[DFT (r2SCAN)] AgAu4Ga2 (C2/m): V/N = 18 Å³ per atom
[DFT (r2SCAN)] Ca2Ce3NpN6 (C2/m): V/N = 16 Å³ per atom
[r2SCAN+U] Na5Cr(PO4)2F2 (P-3): V/N = 12 Å³ per atom; vs experiment: Na5Cr(PO4)2F2 (P3): volume 11.96 Å³/atom (diffraction)
[DFT (r2SCAN)] Cs7Cu6F19 (P2_1/c): V/N = 18 Å³ per atom; vs experiment: volume 17.63 Å³/atom (diffraction)
[DFT (r2SCAN)] SrNi2S4 (P21/m): V/N = 19 Å³ per atom
[r2SCAN+rVV10] Sr2AlSnSe5 (Cmc2_1): V/N = 27 Å³ per atom
[DFT (r2SCAN)] CaCuGa2 (Cmcm): V/N = 18 Å³ per atom
[DFT (r2SCAN)] YV2Co2 (I4/mmm): V/N = 15 Å³ per atom
[DFT (r2SCAN)] AgZn3Ga12 (C2/m): V/N = 18 Å³ per atom
[DFT (r2SCAN)] Ba8Ca3Nb5O24 (I4/mmm): V/N = 15 Å³ per atom
[r2SCAN+rVV10] CoC34O4 (R-3m): V/N = 11 Å³ per atom; vs experiment: volume 11.81 Å³/atom (90 K, diffraction)
[DFT (r2SCAN)] MnAuS2 (R-3m): V/N = 20 Å³ per atom
[r2SCAN+U] KPuO2(CO3) (P63/mmc): V/N = 14 Å³ per atom; vs experiment: volume 13.78 Å³/atom (diffraction)
[DFT (r2SCAN)] Ba5Mg4In (P4/mmm): V/N = 41 Å³ per atom
[r2SCAN+rVV10] ZnTe5 (Cmmm): V/N = 30 Å³ per atom
[DFT (r2SCAN)] Mn4AuZnN2 (Amm2): V/N = 12 Å³ per atom
[DFT (r2SCAN)] TaVPdAu (P4mm): V/N = 16 Å³ per atom
[DFT (r2SCAN)] BaNi4Sn12 (Im-3): V/N = 23 Å³ per atom
[DFT (r2SCAN)] Mg5Au4Zn2 (C2/m): V/N = 17 Å³ per atom
[r2SCAN+rVV10] Y3SbTe2 (Immm): V/N = 29 Å³ per atom
[DFT (r2SCAN)] La2YFeSn (P4/mmm): V/N = 28 Å³ per atom
[r2SCAN+rVV10] FrCaPS4 (P2_1/m): V/N = 27 Å³ per atom
[DFT (r2SCAN)] Ce2VZnAs2O2 (P-4m2): V/N = 18 Å³ per atom
[r2SCAN+rVV10] Zn2SnSb3 (Cc): V/N = 30 Å³ per atom